Computed values

formula, space group, system, theory, computed VBM–CBM gap [eV], experiment
sylvite (KCl), -, -, WC, 5.29, band gap 8.5 eV
2H-Si, -, "-2.25% (0001) biaxial strain, out-of-plane dimension fixed", HSE06@PBE, 0.93, "unstrained Si (4-layer polytype, P63/mmc): band gap 1.2 eV (optical transmission)"
ZnSnO2, "P4/nmm, No. 129", -, DFT (LDA), 1.25, -
Ga5AlN5Sb, "Cm, No. 8", -, DFT-HSE06, 0.00, -
ordered W0.5Mo0.5Se2, -, 2D form, DFT (LDA), 1.57, -
ordered Al0.5In0.5N, "P4/nmm, No. 129", at the lattice parameters of ScInN2, DFT-HSE06, 1.40, "Al0.5In0.5N (alloy, wurtzite, P63mc): optical gap 2.56 eV (film, sputtered on sapphire, degenerate n-type 10^20-10^21 cm-3, Burstein-Moss shifted)"
Na4HgSb2, "R-3m, No. 166", -, DFT-r2SCAN, 1.05, -
Sn7Si9, R3m, -1.5% biaxial strain in the (0001) plane, DFT (LDA), 0.00, -
ordered MoSe0.5Te1.5, "P3m1, No. 156", -, HSE06@PBE, 0.86, -
scheelite ZrGeO4, -, -, HSE06@PBE, 5.98, -
AuAl2Bi2, "C2/c, No. 15", [001] axis strained uniaxially by +1%, DFT-PBEsol, 0.00, -
Ti3P-type Nb3Si, "P42/n, No. 86", -, DFT-r2SCAN, 0.00, "band gap 0 eV (Ti3P type, a metal, no gap)"
ScIn2AlO6, Cm, -, r2SCAN+D3(BJ), 3.13, -
L10 NiFe, "P4/mmm, No. 123", "+1.5% [100] uniaxial strain, lateral dimensions fixed", optB88-vdW, 0.00, -
Mg4SnSiO8, "F-43m, No. 216", -, HSEsol, 4.88, -
Al4TeSe2S, P3m1, on the lattice of Ga4TeSe2S, PBE0@PBE, 2.19, -